Computed values

Q: What does HSE06 give for β-quartz GeO₂ [P6₂22]?
A: The computed minimum vertical band gap is 4.743 eV.
In the lab, GeO2 (rutile, P42/mnm) shows a band gap of 4.6 eV (single crystal, spectroscopic ellipsometry).

Q: What does PBE give for a sheet of Cu3GeSe4?
A: The enthalpy of formation is 0.05 eV atom⁻¹.

Task: estimate the r2SCAN result for FeB-type YPt [Pnma] (-1.2% uniaxial strain along [001]).
Answer: average DOS within approximately ±0.2 eV of the Fermi level 0.562 states/eV per atom, E_strain 1.046 meV per atom and uniaxial stress (+ tensile, − compressive) -1.142 GPa

Task: estimate the PBEsol result for Ti₅VC₄ (titanium vanadium carbide) [P3̄m1].
Answer: volume 11.7 Å3/atom